Simulation summary

We ran GGA-PBE on cubic barium zirconate (+1.2% biaxial strain in the (110) plane) and found that its density is 5.967 g/cm³, its mean distance to the nearest neighbour is 2.294 Å, its shortest distance from Ba to its first shell of neighbours is 2.968 Å, its longest distance from Ba to its first shell of neighbours is 3.028 Å and its strain normal to the (110) plane is -0.792 %. Experiment gives unstrained BaZrO3 (cubic perovskite, Pm-3m) a density of 6.24 g/cm³.
When B2 N3 Sc1 (P6_3/mmc) is calculated with r²SCAN+rVV10, the density of states within about 0.4 eV of the Fermi level is 0.341 states/eV per atom.
We ran PBE+D3(BJ) on P4SeS5 (Cm) (at 2 GPa) and found that its lattice constant a is 12.28 Å, its lattice constant b is 3.401 Å, its lattice constant c is 8.553 Å, its density is 3.383 g/cm³, its mean distance to the nearest neighbour is 2.241 Å and its shortest distance from Se to its first shell of neighbours is 2.422 Å.
When Nb1 O4 W1 (Cmmm) (-0.5% uniaxial strain along [010]) is calculated with GGA-PBEsol, the volume is 11.2 Å³ per atom.
When Ge1 O4 Ti1 (Cmmm) (+1% biaxial strain in the (100) plane) is calculated with GGA-PBE, the lowest optical phonon at the zone centre (negative if imaginary) is 63.56 cm⁻¹.
When K2MoAgBr6 (Fm-3m) is calculated with GGA-PBEsol, the formation energy is -1.04 eV per atom.
We ran MACE-MPA-0 (machine-learned potential) on Cd1 Cu2 O4 Sn1 (C2/m) (+0.75% biaxial strain in the (001) plane) and found that its energy relative to the unstrained cell is 0.997 meV/atom and its mean in-plane stress, positive in tension is 1.440 GPa.
We ran PBE+D3(BJ) on Mo1 S4 W1 (P-6m2) (remark: without LO-TO splitting) and found that its highest zone-center phonon frequency is 467 cm⁻¹.
We ran GGA-PBE on K2ZrWO6 (P4/mmm) and found that its lowest optical phonon at the zone centre (negative if imaginary) is -261.9 cm⁻¹.
When Re1 S1 Se1 (R3m) is calculated with r²SCAN+rVV10 (remark: doubtful: it includes the strain energy of another functional's geometry), the formation energy is -0.24 eV per atom.
We ran GGA-PBE on δ-hafnium nitride (remark: doubtful) and found that its mean distance to the nearest neighbour is 2.267 Å and its mean distance from the Hf site to its 6 nearest neighbours is 2.267 Å.
We ran GGA-PBEsol on K2SrC2O6 (R-3m) (on the lattice of K2CaC2O6) and found that its calculated smallest direct gap is 4.168 eV.
We ran MACE-MPA-0+D3(BJ) (machine-learned potential) on W4S5Se3 (P3m1) (-3% biaxial strain in the (0001) plane) and found that its energy relative to the unstrained cell is 29.26 meV/atom and its mean in-plane stress, positive in tension is -9.051 GPa.
When Cs2 S5 Si3 Sr8 (Fmm2) is calculated with MACE-MPA-0 (machine-learned potential), the lowest optical phonon at the zone centre (negative if imaginary) is -25.80 cm⁻¹.
We ran GGA-PBEsol on ZnNi3O4 (R-3m) (-2% biaxial strain in the (0001) plane) and found that its volume is 8.8 Å³ per atom.
We ran PET-OMat-S+D3(BJ) (machine-learned potential) on Bi2Te3 (bismuth telluride) (R-3m) and found that its volume is 33.8 Å³ per atom. Experiment gives it a volume of 33.95 Å³/atom (diffraction).
We ran PBE+D3(BJ) on As1 In1 P1 Sb1 (Pmm2) (remark: doubtful: it includes the strain energy of another functional's geometry) and found that its formation energy is 0.00 eV per atom.
When CaZrO3 (calcium zirconate) (P3m1) (+1% biaxial strain in the (0001) plane) is calculated with rigid-ion Morse (force field), the volume is 13.0 Å³ per atom. When unstrained CaZrO3 (Pm-3m) is measured, the volume is 12.99 Å³/atom (diffraction).
When Ge2 S1 Se1 (Pmc2_1) is calculated with WC, the calculated smallest direct gap is 1.028 eV. As measured, Ge2 S1 Se1 (alloy, Pnma) has a smallest direct gap of 1.38 eV (polarised absorption and photoreflectance).
We ran GGA-PBEsol on half-Heusler yttrium platinum antimonide (-2% biaxial strain in the (001) plane) and found that its density is 9.900 g/cm³, its mean distance to the nearest neighbour is 2.807 Å, its shortest distance from Sb to its first shell of neighbours is 2.807 Å, its longest distance from Sb to its first shell of neighbours is 2.807 Å and its strain normal to the (001) plane is 1.799 %.
We ran revTPSS on fluorite TiO2 (Fm-3m) (remark: doubtful: it includes the strain energy of another functional's geometry) and found that its formation energy is -2.78 eV per atom. Experimentally, TiO2 (phase not stated) has a formation enthalpy of -944.7 kJ/mol (298 K).
When Cu12As4S13 (I-43m) (+1% biaxial strain in the (001) plane) is calculated with GGA-PBEsol, the density of states within about 0.4 eV of the Fermi level is 0.340 states/eV per atom, the energy relative to the unstrained cell is 0.652 meV/atom and the mean in-plane stress, positive in tension is 0.737 GPa.
We ran GGA-PBE on Ge4 Mn6 Ni1 (R-3m) and found that its lattice constant a is 5.163 Å and its lattice constant c is 19.24 Å.
We ran GGA-PBE on wurtzite aluminum antimonide (P6_3mc) (+2% biaxial strain in the (10-10) plane, other dimensions held) (remark: without LO-TO splitting) and found that its highest zone-center phonon frequency is 296 cm⁻¹. Experimentally, unstrained AlSb (F-43m) has a highest zone-centre phonon of 319 cm⁻¹ (infrared reststrahlen reflectivity).
When Ga2 S5 Sn2 (P-3m1) is calculated with rev-vdW-DF2, the density of states within about 0.2 eV of the Fermi level is 0.180 states/eV per atom.
When Mg2HfZrO6 (P4/mmm) is calculated with MACE-MPA-0 (machine-learned potential), the volume is 13.8 Å³ per atom.
When Si11 Sn1 (Cm) is calculated with GGA-PBE, the calculated smallest direct gap is 0.362 eV.
We ran GGA-PBEsol on Ba1 Bi1 Fe1 O6 Sr1 (F-43m) (+0.5% uniaxial strain along [110]) (remark: not the ground state; doubtful) and found that its density of states within about 0.2 eV of the Fermi level is 0.096 states/eV per atom and its spin polarisation near the Fermi level is -75.38 %.
We ran DFT-LDA on Hf1 O6 Pb2 Sn1 (P4/mmm) and found that its calculated band gap is 2.41 eV.
When GeC (germanium carbide) (P3m1) (-4.5% biaxial strain in the (0001) plane) is calculated with r2SCAN meta-GGA, the static dielectric constant is 10.1.
We ran PBE+D3(BJ) on Pt1 S2 Se2 Zr1 (Pm) and found that its volume is 20.9 Å³ per atom.
When B2 Fe1 Ni1 (I-4m2) is calculated with MACE-MPA-0 (machine-learned potential), the formation energy is -0.29 eV per atom.